{"compound": "DyLuZn17", "space_group": "R3m, No. 160", "method": "PET-OMat-S (machine-learned potential)", "G_H [GPa]": 43.99, "Hill-averaged Young's modulus [GPa]": 111.3, "maximum phonon frequency at Γ (simulation cell) [cm-1]": 250.5, "isotropic Poisson ratio (VRH)": 0.265, "longitudinal wave velocity of the polycrystalline aggregate [km/s]": 4.166, "S-wave velocity of the polycrystalline material [km/s]": 2.356}
{"compound": "NbSiC2", "space_group": "R3m, No. 160", "system": "(11-20)-oriented surface, 4.8 Å film", "method": "optB88-vdW", "electronic DOS in a window of about ±0.2 eV centered on the Fermi energy [states/eV per atom]": 0.265}
{"compound": "Mg3Zn2O5", "space_group": "Immm", "system": "(001) surface, 22.5 Å film", "method": "DFT-r2SCAN", "VBM depth below vacuum [eV]": 4.43}
{"compound": "MgZnO2", "space_group": "R-3m", "method": "DFT-PBEsol", "length of lattice vector a [Å]": 3.007, "cell parameter along the c axis [Å]": 14.62, "density [g cm⁻³]": 5.295, "mean nearest-neighbor separation [Å]": 2.111, "mean interatomic distance between magnesium and its 6 nearest neighbouring atoms [Å]": 2.101}
{"compound": "Ta2VC3", "space_group": "Immm", "method": "DFT-r2SCAN", "electronic DOS in a window of about ±0.2 eV centered on the Fermi energy [states/eV per atom]": 0.426}
{"compound": "TiTaAlC", "space_group": "P-3m1", "system": "Zn substituting for Al, 1 in 8", "method": "DFT-PBE", "length of lattice vector a [Å]": 3.082, "cell parameter along the c axis [Å]": 13.86, "average bond length at the dopant site (12 nearest neighbors) [Å]": 2.980, "volume change per atom [%]": 0.108}
{"compound": "W2SSe3", "space_group": "P3m1, No. 156", "system": "Te atom occupying a Se lattice site (Te_Se) (site 2 of 3), 1 in 12", "method": "DFT (LDA)", "ΔE_sub [eV]": 0.89}
{"compound": "rutile VO2", "space_group": "P4_2/mnm, No. 136", "system": "(001)-oriented surface, 5.6 Å film", "method": "DFT (LDA)", "electronic DOS in a window of about ±0.2 eV centered on the Fermi energy [states/eV per atom]": 0.540, "spin polarisation near the Fermi level [%]": 78.10, "maximum atom-resolved spin moment [μB]": 1.058}
{"compound": "Hg2SSe", "space_group": "P3m1, No. 156", "system": "(11-20)-oriented surface, 8.5 Å film", "method": "HSEsol", "VBM depth below vacuum [eV]": 6.16}
{"compound": "CaMnBi2", "space_group": "P4/nmm, No. 129", "system": "(100)-oriented surface, 9.0 Å film", "method": "DFT-PBE", "remark": "not the ground state", "work function [eV]": 3.56}
{"compound": "HfSnS4", "space_group": "Imma, No. 74", "method": "DFT-r2SCAN", "hole eff. mass (directional harmonic avg.) [m₀]": 0.739}
{"compound": "stishovite (SiO2)", "space_group": "P42/mnm", "system": "F substituting for O, 25% F", "method": "DFT-r2SCAN", "remark": "doubtful", "net spin magnetization integrated over the cell [μB]": 0.200, "maximum atom-resolved spin moment [μB]": 0.029}
{"compound": "B11 TiAu", "method": "DFT-PBE", "length of lattice vector a [Å]": 3.347, "cell parameter along the c axis [Å]": 6.113, "expt.": "a = 3.335, c = 6.028 Å"}
{"compound": "Ga2TeSe", "space_group": "P3m1, No. 156", "method": "PBE+D3", "effective mass of electrons [m₀]": 0.07}
{"compound": "GeSi5N8", "space_group": "Pm, No. 6", "method": "HSE06@PBE", "calculated widest DOS gap near the Fermi level E_F [eV]": 5.744, "calculated gap between the highest occupied and lowest unoccupied levels [eV]": 5.744}
{"compound": "InSe", "space_group": "R3m", "system": "sheet, 3 layers", "method": "PBE+D3(BJ)", "energy of cleavage [J/m^2]": 0.32}
{"compound": "NiSb2", "space_group": "Pnnm, No. 58", "system": "(010)-oriented surface, 15.9 Å film", "method": "SevenNet-l3i5 (machine-learned potential)", "γ_surf [J/m^2]": 0.63}
{"compound": "PtNi2", "space_group": "P-3m1, No. 164", "system": "under -3% of biaxial strain in the (0001) plane ({111} on the underlying cubic axes)", "method": "DFT-PBEsol", "electronic DOS in a window of about ±0.4 eV centered on the Fermi energy [states/eV per atom]": 1.407, "spin polarisation near the Fermi level [%]": -59.41, "maximum atom-resolved spin moment [μB]": 0.705}
{"compound": "LiFeVO4", "space_group": "Cmcm, No. 63", "method": "DFT (LDA)", "remark": "doubtful", "electronic DOS in a window of about ±0.4 eV centered on the Fermi energy [states/eV per atom]": 0.405, "spin polarisation near the Fermi level [%]": -99.22}
{"compound": "Al2AsSb", "space_group": "Pmn2_1, No. 31", "method": "DFT-PBE", "remark": "doubtful", "orientationally averaged electronic relative permittivity ε_r,∞": 11.22, "directionally averaged long-wavelength refractive index": 3.350}
{"compound": "antifluorite Na2Se", "method": "DFT-PBE", "calculated energy band gap [eV]": 2.01}
{"compound": "Mg2Zn3O5", "space_group": "R3m, No. 160", "system": "neutral Zn-site vacancy (V_Zn) (site 2 of 3), 30-atom cell, from the pure elements", "method": "DFT-r2SCAN", "formation enthalpy [eV]": 6.14}
{"compound": "Bi4Se5Te", "space_group": "C2/m, No. 12", "system": "free-standing 2D crystal, 1 layer", "method": "PBE+D3(BJ)", "formation energy from the elements [eV/atom]": -0.27}
{"compound": "MgCuAs", "space_group": "P4/nmm, No. 129", "system": "(001)-oriented surface, 19.0 Å film", "method": "DFT-PBE", "mean nearest-neighbor separation [Å]": 2.627, "vertical distance between the film's topmost and bottommost nuclei [Å]": 16.41, "shortest interatomic distance [Å]": 2.558}